Simulation summary

PBE run on Al2CuRh (P4/mmm) finished: lowest optical phonon at the zone centre (negative if imaginary) = 125.8 cm⁻¹
revTPSS run on marshite (CuI) finished: bulk modulus = 44 GPa [measured: bulk modulus = 36.6 GPa (powder, high-pressure neutron diffraction)]
PBE+D3(BJ) run on Hg2SSe (P3m1), +1.2% biaxial strain in the (0001) plane finished: volume = 28.3 Å³/atom
LDA run on 4H-SiC (P63mc), +2.25% biaxial strain in the (0001) plane finished: lowest optical phonon at the zone centre (negative if imaginary) = 191.1 cm⁻¹, mean electronic relative permittivity = 7.179 [measured: unstrained SiC (4-layer polytype, P63mc): electronic permittivity = 6.56 (in the basal plane, long-wavelength limit of Cauchy fit to measured indices)]